According to r2SCAN, BaRh₂SbSn (I4mm) has a highest magnetic moment on any atom of 0.27 μ_B, a μ_0M of 0.06 T, an abs(P(E_F)) of 24 % and a min(E_non-FM) − E_FM of 0.0 meV per magnetic atom. According to PBE, B₆MoSc₂ (R-3m) has a magnetic moment per atom of 0.0 μB per atom. According to r2SCAN, Li₃O₃Ru (P1) has a crystal density of 4.66 g/cc, a decomposition energy ΔE_d (compound minus competing phases) of 107 meV/atom and an E_coh per atom of 4.44 eV/atom. According to r2SCAN, B₆Ni₂₁U₂ (Fm-3m) has a crystal density of 10.04 g/cc, a decomposition energy ΔE_d (compound minus competing phases) of -23 meV/atom, an E_coh per atom of 5.33 eV/atom and a density of states at the Fermi level of 0.77 per eV per atom. At the r2SCAN level, Ni₉SiTi₂ (R-3m) shows an E_form of -0.4 eV/atom. According to r2SCAN+U, Ba₁₂Cr₉O₃₄Sb₃ (R3) has an atomic volume of 14 Å^3/atom. Measurements on K3NaFeCl6 (R-3c) find a volume of 26.28 Å³/atom (diffraction). At the r2SCAN+U+rVV10 level, K3NaFeCl6 (C2/m) shows an atomic volume of 40 Å^3/atom. According to HSE06, RbLaW₂O₈ (rubidium lanthanum tungstate) (P4/nnc) has an E_form of -2.6 eV/atom. In experiments on CsF4Mn (P4/nmm), the volume is 16.66 Å³/atom (diffraction). According to r2SCAN+U, CsF₄Mn (P1) has an atomic volume of 20 Å^3/atom. At the r2SCAN level, Cd₃Mg₂Te₅ (R3m) shows an E_form of -0.8 eV/atom. Experiment gives NaFeO2 (Pna21) a volume of 13.60 Å³/atom (diffraction). According to PBE, NaFeO₂ (sodium ferrite) (P3₁21) has an atomic volume of 14 Å^3/atom. Measurements on RbCuZrS3 (Cmcm) find a band gap of 1.44 eV (diffuse reflectance). According to r2SCAN+rVV10, RbCuZrS3 (Cmmm) has a calculated energy band gap of 0.7 eV. At the PBE level, Sc₃Zr (P6₃/mmc) shows a crystal density of 3.89 g/cc, a decomposition energy ΔE_d (compound minus competing phases) of 21 meV/atom, an E_coh per atom of 4.63 eV/atom and a density of states at the Fermi level of 2.03 per eV per atom. In the lab, NiO (Fm-3m) shows a shear modulus of 84 GPa (298 K, fully dense) and a Young's modulus of 231.9 GPa (single crystal, 298 K). At the PBE level, NiO (nickel oxide) (P4₂/mmc) shows a modulus of rigidity of 55 GPa and an elastic modulus of 151 GPa. According to a study of an altermagnet's splitting in HSE06 (with r2SCAN+U's k-mesh correction), Cl₇MnW (P4₂/mmc) (remark: from a coarse k-mesh) has a HSE06-calculated average altermagnetic (AM) splitting of opposite-spin bands of 0.071 eV. According to r2SCAN, Mn₂O₆RaRe (P1) has a magnetic moment per atom of 0.0 μB per atom.